Simulation summary

Sr5SnBr6 (C2/m) was studied in HSE06, where its computed band gap equals 1.47 eV.

half-Heusler YNiBi (F-43m) was studied in r2SCAN+rVV10, where its energy of formation equals -0.77 eV per atom.

ScCo5 (Cmmm) was studied in r2SCAN, where its net moment equals 1.31 μB per atom.

Ta5WSe3 (Pmmn) was studied in r2SCAN, where its energy of formation equals -0.47 eV per atom.

La2WO6 (C2/c) was studied in PBE, where its volume equals 15.3 Å³ per atom. When La2WO6 (Pmn21) is measured, the volume is 15.04 Å³/atom (298 K, diffraction).

Within r2SCAN+U+rVV10, InCrF5 (C2/c) (remark: the magnetic order is undecided) is found to have a net moment of 0.57 μB per atom.

Within r2SCAN, NaIrSi3 (I4mm) is found to have a volume of 16.6 Å³ per atom.

Within r2SCAN, Ta2RuB2 (P4/mbm) is found to have a bulk modulus of 306 GPa.

cubic perovskite SrFeO3 (Pm-3m) was studied in r2SCAN+U, where its largest atomic moment equals 3.50 μB and its size of the spin polarisation at Fermi level equals 97 %. Measurements on SrFeO3 (Pm-3m) find an ordered moment of 2.96 μB (for Fe, at 2 K, by neutron diffraction, on a single crystal).

beta′-MoO3 was studied in r2SCAN, where its electronic permittivity by r2SCAN equals 5.54. Experimentally, MoO3 (Pnma) has an electronic permittivity of 5.7.

Within HSE06, MgTaO3F (Amm2) is found to have a computed least direct gap of 4.82 eV.

ordered In0.5Al0.5I2 (I41/a) was studied in HSE06, where its computed band gap equals 2.98 eV.